YbHCl (P4/nmm): calculated and measured properties

Density
- calculated, DFT-r2SCAN: 7.17 g/cm³
- calculated, DFT-HSE06: 6.8 g/cm³
- lab: 6.875 g/cm³ (PbFCl type (matlockite), single crystal, X-ray density, single-crystal X-ray diffraction)

Lattice constant a
- calculated, DFT-HSE06: 3.844 Å
- lab: 3.855 Å (powder, Guinier X-ray diffraction)
- lab: 3.856 Å (PbFCl type (matlockite), single crystal, single-crystal X-ray diffraction)

Lattice constant c
- calculated, DFT-HSE06: 6.925 Å
- lab: 6.806 Å (PbFCl type (matlockite), single crystal, single-crystal X-ray diffraction)